Na$_{2}$H$_{11}$PO$_{8}$ in Pmn2$_{1}$, no. 31, +3% strain applied along the [100] axis
functional: rVV10
remark: without LO-TO splitting
highest Γ-point phonon frequency: 3440 1/cm

intermetallic Mg$_{2}$NiLi in Fm$\bar{3}$m, no. 225
functional: RPA@r2SCAN
E$_{form}$: -0.09 eV atom⁻¹

Na$_{2}$OsCl$_{6}$ (sodium osmium chloride) in R$\bar{3}$, no. 148, ε$_{biax}$ = -1% in the (0001) plane
functional: r2SCAN+rVV10
remark: doubtful
theoretical band gap: 0.24 eV

Ba$_{5}$Ga$_{5}$Ge (barium gallium germanide) in P$\bar{6}$m2, no. 187
functional: DFT-r2SCAN
crystal density: 5.535 g cm⁻³
average nearest-neighbor distance ⟨d$_{NN}$⟩: 3.098 angstrom
unit cell dimension a: 5.998 angstrom
lattice parameter c: 10.67 angstrom
average distance from the Ge site to its 5 nearest neighbors: 3.467 angstrom

UGeS in P4/nmm, no. 129
functional: DFT-HSE06
net spin moment: 0.70 μB per atom

CuGe$_{2}$P$_{3}$ in Imm2, no. 44
functional: DFT (LDA)
Debye temperature from elastic wave velocities: 438.1 K
expt.: CuGe2P3 (alloy, F-43m): Debye temperature 429 K (from elastic constants, quoted from the elastic-constant study of Tu Hailing et al.)

InAlPAs in Pmm2, +3% uniaxial strain along [001]
functional: DFT-PBEsol
lowest ω$_{opt}$(Γ) (< 0 if imaginary): 75.99 1/cm

intermetallic Pt$_{3}$AgZn$_{2}$ in P4/mmm, no. 123
functional: DFT (LDA)
DOS within ~0.2 eV of E$_{F}$: 0.282 states/eV per atom

Fe$_{9}$Ge (iron germanide) in C2/m, no. 12, uniaxially strained by +2.4% along [001], zero transverse strain
functional: DFT-PBEsol
remark: doubtful
DOS within ~0.2 eV of E$_{F}$: 0.787 states/eV per atom

Hf4Se3Te5, sheet, -0.75% biaxial strain in its plane
functional: DFT-PBEsol
DOS within ~0.2 eV of E$_{F}$: 0.269 states/eV per atom
elastic strain energy: 1.202 meV per atom
mean in-plane stress (σ$_{xx}$ + σ$_{yy}$)/2 (negative in compression): -0.505 N/m

zinc tin diarsenide in Pmm2, no. 25
functional: DFT-HSE06
theoretical band gap: 0.52 eV
expt.: ZnSnAs2 (I-42d): band gap 0.59 eV (single crystal)

intermetallic Lu$_{4}$FeZn$_{3}$ in P4/mmm, no. 123
functional: PET-OMat-S (machine-learned potential)
bulk elastic modulus: 62 GPa

In$_{2}$Ga$_{2}$SSe$_{3}$ in Pm, no. 6, ε$_{biax}$ = -2.4% in the (001) plane
functional: vdW-DF-C09
electron effective mass m*: 0.17 m_e

B1 indium(III) phosphide, +0.8% strain applied along the [110] axis
functional: DFT-HSE06
DOS within ~0.2 eV of E$_{F}$: 0.419 states/eV per atom
mean Fermi velocity ⟨v$_{F}$⟩: 8.177 10⁵ m/s
elastic strain energy: 0.253 meV per atom
uniaxial normal stress (compression negative): 0.699 GPa

Hf4GaGeC2 in P-6m2
functional: OFR2
atomic volume: 15.8 Å3/atom

K$_{4}$Ta$_{3}$NbO$_{12}$ (potassium tantalum niobium oxide) in Im$\bar{3}$m, no. 229, ε$_{biax}$ = -2% in the (111) plane
functional: HSE12
theoretical band gap: 3.75 eV